crystal, space group, case, functional, volume [A^3/atom], experiment
YGaCO, R-3m, -, SevenNet-l3i5+D3(BJ) (machine-learned potential), 14, -
KRbLaYS4, P2/m, -, MACE-MPA-0 (machine-learned potential), 29, -
magnesium cyanamide, R-3m, "ε_[11-20] = -0.8%, uniaxial", r²SCAN, 11, -
perovskite barium stannate, -, -, r2SCAN0, 14, volume 13.87 Å³/atom (diffraction)
ScTi5, P-62m, -, r²SCAN, 18, -
MgHg6Te7 (magnesium mercury telluride), R3m, "ε_[0001] = +0.8%, uniaxial", PBEsol, 34, -
Na2InGaTe4, I-42m, -, TM, 35, -
Sr2Ca2SbBiO, I4mm, -1% uniaxial strain along [001], r2SCAN+D4+SOC, 28, -